DFT results

[DFT-LDA] hafnium tetrachloride [P-1], neutral chlorine vacancy defect (VCl) (1-fold site), 30-atom cell: calculated maximum bandgap in the neighbourhood of the Fermi energy = 2.657 eV, calculated HOMO-LUMO energy gap ΔEHL = 0.338 eV
[GGA-PBEsol] Ba2RuTaO6 [Fm-3m], Mo substituting for Ta, 1 in 4: substitution energy = 2.84 eV
[GGA-PBEsol] Pr2O2Se [P-3m1], (11-20) surface, 3.9 Å film: magnetic moment = 0.80 μB/atom
[PET-OMAD-S (machine-learned potential)] Ti2ZrCN2 [I4/mmm], (110) facet, 6.6 Å film: surface energy = 1.34 J m⁻²
[r²SCAN] HfNbO4 [Pmmn]: formation enthalpy = -3.14 eV per atom
[GGA-PBE] 2H-germanium, (10-11) facet, 17.1 Å film, hydrogen-capped: IP = 4.29 eV
[GGA-PBEsol] As3SbSe3Te3 [P1], hafnium atom occupying an arsenic lattice site (HfAs) (next to 3 Se and 3 Te), 1 in 9: length of lattice vector a = 3.965 Å, b-axis lattice constant = 7.014 Å, lattice parameter c = 9.774 Å, doped-site bond distance d_avg, averaged over the 6 nearest neighbours = 2.783 Å, volume change per atom = 0.767 %
[r²SCAN] ordered Hf0.25Zr0.75N [P-6m2], boron atom occupying a nitrogen lattice site (BN) (next to 3 Hf and 3 Zr), 1 in 16: density of states within about 0.4 eV of the Fermi energy = 0.258 states/eV per atom
[RPBE] yttrium tantalate [P21], (100) facet, 5.2 Å film: E_vac − E_CBM = 3.37 eV
[HSE] zinc blende boron phosphide, (110) facet, 9.6 Å film: IP = 6.05 eV
[optB88-vdW] MoSiC2 [P63mc], (11-20) facet, 7.8 Å film: work function φ = 4.85 eV
[GGA-PBE] WSiC2 [R3m], (11-20) facet, 6.2 Å film: IP = 4.68 eV
[GGA-PBE] RuPt4 [I4/mmm]: formation enthalpy = -0.01 eV per atom
[PBE+D3(BJ)] niobium disulfide [P63/mmc], neutral niobium vacancy defect (VNb), 24-atom cell, S-rich: formation energy = 2.29 eV
[GGA-PBEsol] ordered In0.5Al0.5P0.5Sb0.5 [Pmm2], neutral aluminum vacancy defect (VAl), 32-atom cell (remark: doubtful: the moment doesn't fit the electron count, so bands are partly filled on this k-mesh): calculated HOMO-LUMO energy gap ΔEHL = 0.000 eV
[PBE+D3(BJ)] PbSn3O4 [P4mm]: length of lattice vector a = 3.879 Å, lattice parameter c = 9.672 Å
[vdW-DF-cx] ScGa2AlO6 [R3], In substituting for Ga (site 2 of 2), 1 in 8 (remark: doubtful: it includes the strain energy of another functional's geometry): substitution energy = 1.29 eV
[rev-vdW-DF2] WC-type NbN [P-6m2], (11-20) surface, 7.3 Å film: work function φ = 4.28 eV [measured: NbN (phase not stated): work function 3.92 eV]
[MACE-MPA-0 (machine-learned potential)] Fe2Co5 [C2/m]: frequency of the lowest Γ-point optical mode (negative values denote imaginary frequencies) = 126.4 1/cm
[EAM (force field)] AgW3 [Fm-3m] (remark: doubtful: the cell is unstable against strain in DFT): shear modulus (VRH average) = 109.7 GPa, Young's modulus E in the Hill approximation = 291.3 GPa, Poisson's ratio (Voigt–Reuss–Hill average) = 0.328, longitudinal acoustic velocity (polycrystalline average) = 5.106 km/s, transverse acoustic velocity vT in polycrystalline form = 2.582 km/s, Debye temperature from elastic wave velocities = 337.5 K
[GGA-PBEsol] Ca3Ag3P2As [P31m], neutral calcium vacancy defect (VCa), 27-atom cell: mean outward displacement of first-shell atoms from the defect site = -0.042 Å, maximum displacement of a host atom from its unrelaxed position = 0.176 Å
[revPBE] CoAgCu3 [Imm2]: magnetic moment = 0.32 μB/atom
[LDA+U] Cs2NaFeF6 [Fm-3m], (110) facet, 6.1 Å film: largest single-site spin moment (m_max) = 4.236 Bohr magnetons
[GGA-PBEsol] marcasite-type RuAs2 [Pnnm]: atomic volume = 16.5 Å³/atom [measured: volume 16.61 Å³/atom (diffraction)]